Calculated properties

Formula & Space group & measured & Method & Atomic volume [A^3/atom] \\
\hline
K$_{2}$SrTiO$_{4}$ & Pmn2$_{1}$, No. 31 & - & r2SCAN & 19 \\
MnCo$_{3}$Ga$_{2}$ & Cmmm, No. 65 & - & r2SCAN & 12 \\
LiNb$_{2}$Cl$_{6}$ & C2/m, No. 12 & - & r2SCAN+rVV10 & 21 \\
Li2MnUCl8 & P2/m & - & r2SCAN+U+rVV10 & 23 \\
Ba$_{2}$Sr$_{13}$ & P$\bar{1}$, No. 2 & - & r2SCAN & 57 \\
Sc$_{3}$Ru$_{2}$PdSn$_{3}$ & P$\bar{6}$2m, No. 189 & - & r2SCAN & 19 \\
ordered K$_{1.5}$Na$_{0.5}$CuP & Pm, No. 6 & - & r2SCAN & 25 \\
BaB2O3(OH)2 & P2/c & volume 9.91 Å³/atom (293 K, diffraction) & r2SCAN & 10 \\